First-principles data

r2SCAN gives Sr6CdHf(BO3)6 (space group R-3) a compression modulus of 79 GPa.
r2SCAN gives Zn4Rh5Ni (space group P4/mmm) a compression modulus of 200 GPa.
r²SCAN+U+rVV10 predicts that orthorhombic chromium diiodide has a compression modulus of 18 GPa.
r2SCAN gives In2ZnRh4Y (space group P4/mmm) a compression modulus of 158 GPa.
r2SCAN predicts that Cr3Mo4 (space group I4/mmm) has a compression modulus of 181 GPa.
r2SCAN gives Fe5YP3 (space group Pnma) a compression modulus of 127 GPa.
r²SCAN+rVV10 predicts that AgTeSe2 (space group Pmn21) has a compression modulus of 29 GPa.
r2SCAN predicts that MnBaP2S8 (space group P-3) has a compression modulus of 36 GPa.
r2SCAN gives Pt2IrCoLa6 (space group R3) a compression modulus of 57 GPa.
r2SCAN predicts that Ga2MoV3C2 (space group P3m1) has a compression modulus of 193 GPa.
r2SCAN predicts that TbSO5H (space group P21/c) has a compression modulus of 71 GPa.
r2SCAN predicts that LaNi4In (space group Cmmm) has a compression modulus of 128 GPa.
r2SCAN gives Cr2FeTe4 (space group C2/m) a compression modulus of 48 GPa.
r²SCAN+rVV10 gives La3P2S (space group P-3m1) a compression modulus of 80 GPa.
r2SCAN gives AlZn2Y5 (space group I4/mcm) a compression modulus of 55 GPa.
As measured, AuCu3 (Pm-3m) has a bulk modulus of 152 GPa. r2SCAN gives L12 AuCu3 a compression modulus of 161 GPa.